DFT results

* Mg$_{3}$Sc$_{4}$Rh (space group P4/mmm): HSE cell volume per atom 21.7 Å³/atom
* wurtzite ZnTe (space group P63mc), +4.5% uniaxial strain along [0001]: GGA-PBEsol cell volume per atom 28.7 Å³/atom; vs measured: unstrained ZnTe (P63mc): volume = 27.59 Å³/atom (diffraction)
* SrPb$_{2}$O$_{2}$I$_{2}$ (space group C2/m), biaxially strained by +1% in the (001) plane: rVV10 cell volume per atom 29.2 Å³/atom
* YTiN (space group P4/nmm): TM cell volume per atom 16.0 Å³/atom
* Nb$_{2}$MoRu$_{4}$Cu (space group P4/mmm): HSE cell volume per atom 14.5 Å³/atom
* Sc2YAlO6 (space group R-3): GGA-PBEsol cell volume per atom 11.7 Å³/atom
* Ba$_{3}$Tl$_{2}$O$_{6}$ (space group I4/mmm): MACE-MPA-0 (machine-learned potential) cell volume per atom 19.2 Å³/atom
* ZrNi$_{2}$Sn (space group P6$_{3}$/mmc): MACE-MPA-0 (machine-learned potential) cell volume per atom 16.1 Å³/atom; vs measured: ZrNi2Sn (Fm-3m): volume = 15.45 Å³/atom (diffraction)
* Nb$_{3}$MoSi$_{2}$Ge$_{2}$ (space group Pmm2): LDA cell volume per atom 15.6 Å³/atom
* 3R-tantalum diselenide: r²SCAN+rVV10 cell volume per atom 22.3 Å³/atom; vs measured: TaSe2 (P63/mmc): volume = 21.67 Å³/atom (diffraction)
* TiCoAuGa (space group I$\bar{4}$m2), at 4 gigapascals: r²SCAN cell volume per atom 14.2 Å³/atom
* Pt$_{2}$Au$_{3}$ (space group R$\bar{3}$m), biaxially strained by +1% in the (0001) plane: OFR2 cell volume per atom 16.4 Å³/atom
* RbScO$_{2}$ (space group P6$_{3}$/mmc), uniaxial strain ∥ [1$\bar{1}$00]: -1%: PET-OMAD-S (machine-learned potential) cell volume per atom 14.3 Å³/atom; vs measured: unstrained RbScO2 (P63/mmc): volume = 14.63 Å³/atom (diffraction)
* Sn$_{3}$GeO$_{8}$ (space group Immm): HSE cell volume per atom 11.3 Å³/atom
* NaTlS2 (space group P-6m2): ωB97X cell volume per atom 28.2 Å³/atom
* Al2PAs (space group R-3m): PET-OMat-S (machine-learned potential) cell volume per atom 17.5 Å³/atom
* PbLa$_{2}$SnO$_{6}$ (space group R3): HSE cell volume per atom 16.3 Å³/atom
* Mg$_{8}$In (space group I4/mmm): PET-OMat-S (machine-learned potential) cell volume per atom 22.8 Å³/atom
* TaNbCN (space group P6$_{3}$mc): r²SCAN+SOC cell volume per atom 11.2 Å³/atom
* CaZn$_{5}$Te$_{6}$ (space group P3m1): r²SCAN cell volume per atom 30.7 Å³/atom
* Sr$_{2}$TlInBr$_{5}$Cl (space group P1): r²SCAN+SOC cell volume per atom 38.2 Å³/atom
* LuAgZn$_{2}$ (space group Fm$\bar{3}$m): r²SCAN cell volume per atom 17.4 Å³/atom
* Al$_{4}$P$_{3}$As (space group R3m), biaxially strained by -1.5% in the (0001) plane: r²SCAN cell volume per atom 20.6 Å³/atom
* BaYPt$_{2}$ (space group P4/mmm): HSE cell volume per atom 24.5 Å³/atom